DFT results

Co<sub>8</sub>Fe (I4/mmm, no. 139)
functional: PBEsol+DMFT
long-time d-shell moment in the paramagnet (maximum over sites): 1.952 μ_B
largest equal-time local magnetic moment of any d shell: 2.465 μ_B

YCsRb<sub>2</sub>F<sub>6</sub> (Fm-3m, no. 225)
functional: BEEF-vdW
median ħω of optical transitions: 13.37 eV

Ba<sub>3</sub>SiS<sub>4</sub>O (R3m, no. 160), under an applied pressure of 2 GPa
functional: PBEsol
volume per atom: 26.2 Å³ per atom

Zr3TiS (Pm-3m)
functional: r2SCAN
formation energy: -0.47 eV/atom

Al<sub>5</sub>As<sub>4</sub>P (I-4, no. 82)
functional: PET-OMAD-S (machine-learned potential)
G<sub>Hill</sub>: 37.35 GPa
E<sub>Hill</sub>: 95.18 GPa
elastic modulus C<sub>11</sub>: 112.3 GPa
elastic modulus C<sub>12</sub>: 44.74 GPa
elastic modulus C<sub>13</sub>: 53.67 GPa
elastic modulus C<sub>33</sub>: 103.3 GPa

Ge<sub>3</sub>Se<sub>4</sub> (C2/m, no. 12), +1.6% biaxial strain parallel to (010)
functional: LDA
average DOS within approximately ±0.2 eV of the Fermi level: 0.373 states/eV per atom

IrMoSi (P-62m, no. 189)
functional: OFR2
average DOS within approximately ±0.2 eV of the Fermi level: 0.887 states/eV per atom

Ti<sub>2</sub>Zr<sub>3</sub>Si<sub>3</sub> (Cmcm, no. 63), +0.5% biaxial strain parallel to (100)
functional: PET-OMat-S (machine-learned potential)
volume per atom: 18.1 Å³ per atom

Pd<sub>6</sub>AuCr (P4/mmm, no. 123)
functional: PBEsol
remark: not the ground state
elastic modulus C<sub>13</sub>: 172.1 GPa
elastic modulus C<sub>33</sub>: 227.5 GPa
elastic modulus C<sub>44</sub>: 86.53 GPa
maximum atom-resolved spin moment: 2.650 μ_B
polycrystalline Poisson's ratio ν (Hill average): 0.362
longitudinal acoustic velocity (polycrystalline average): 4.646 km s⁻¹

Fe3Ir (P63/mmc), +1.5% biaxial strain in the (0001) plane
functional: MACE-MPA-0 (machine-learned potential)
energy relative to the unstrained structure: 3.163 meV per atom
mean in-plane stress σ<sub>∥</sub> (positive = tensile): 2.611 GPa

IrBO3 (R-3c)
functional: r2SCAN
elastic modulus C<sub>33</sub>: 239.7 GPa
elastic modulus C<sub>44</sub>: 137.7 GPa
polycrystalline Poisson's ratio ν (Hill average): 0.308
longitudinal acoustic velocity (polycrystalline average): 6.606 km s⁻¹
transverse sound velocity v<sub>t</sub> of the polycrystalline aggregate: 3.483 km s⁻¹
Debye characteristic temperature from elastic data: 551.5 K

Sn<sub>3</sub>Si<sub>2</sub> (R3m, no. 160), uniaxial [11-20] strain of +0.8%
functional: r2SCAN
average transverse strain: -0.227 %

Zn<sub>3</sub>Be<sub>2</sub>S<sub>5</sub> (R3m, no. 160), under an applied pressure of 2.5 GPa
functional: LAK
calculated E<sub>g</sub> (direct): 4.038 eV

V<sub>3</sub>SrO<sub>8</sub> (P2<sub>1</sub>/m, no. 11)
functional: HLE16
maximum atom-resolved spin moment: 1.297 μ_B

GaRh<sub>6</sub>Mo (P4/mmm, no. 123), uniaxial [100] strain of -1.2%
functional: HSE06
average DOS within approximately ±0.2 eV of the Fermi level: 0.401 states/eV per atom
energy relative to the unstrained structure: 2.519 meV per atom
stress along the uniaxial loading direction (positive for tension): -5.031 GPa

TaK<sub>2</sub>Cl<sub>6</sub> (Fm-3m, no. 225)
functional: LDA
formation energy: -1.80 eV/atom
lab value: formation enthalpy -1684 kJ/mol (powder, 298.15 K, National Bureau of Standards evaluation of thermochemical measurements)

Mn<sub>2</sub>WGe (P4/mmm, no. 123)
functional: LDA
lowest zone-centre optic mode frequency (negative when imaginary): 122.9 cm⁻¹

Ta<sub>3</sub>B<sub>2</sub> (P4/mbm, no. 127), -4.5% biaxial strain parallel to (110)
functional: rSCAN
average DOS within approximately ±0.2 eV of the Fermi level: 0.257 states/eV per atom

GaCoGe (P4/nmm, no. 129)
functional: MACE-MPA-0 (machine-learned potential)
formation energy: -0.22 eV/atom

rhombohedral Sb<sub>2</sub>Te<sub>3</sub> (R-3m, no. 166), sheared by +1.12% between the [1-100] and [0001] axes
functional: HSE06+D3
calculated energy gap: 0.37 eV
lab value: unstrained Sb2Te3 (tetradymite, R-3m): band gap 0.3 eV (298 K)

Rh<sub>8</sub>Mo (I4/mmm, no. 139), -3% biaxial strain parallel to (001)
functional: MS-B86bl
average DOS within approximately ±0.2 eV of the Fermi level: 0.956 states/eV per atom

wurtzite AlN (P63mc), +4.5% shear strain between [1-100] and [11-20]
functional: HSE06
calculated E<sub>g</sub> (direct): 5.602 eV
energy relative to the unstrained structure: 8.728 meV per atom
shearing stress: 5.981 GPa
lab value: unstrained AlN (wurtzite, P63mc): band gap 6.2 eV (298 K)

Ga<sub>2</sub>NiSc<sub>2</sub> (Amm2, no. 38)
functional: PBEsol
formation energy: -0.63 eV/atom

Au<sub>4</sub>Zr (I4/m, no. 87), -1% biaxial strain parallel to (001)
functional: HSE06
average DOS within approximately ±0.2 eV of the Fermi level: 0.282 states/eV per atom
energy relative to the unstrained structure: 0.834 meV per atom
mean in-plane stress σ<sub>∥</sub> (positive = tensile): -0.920 GPa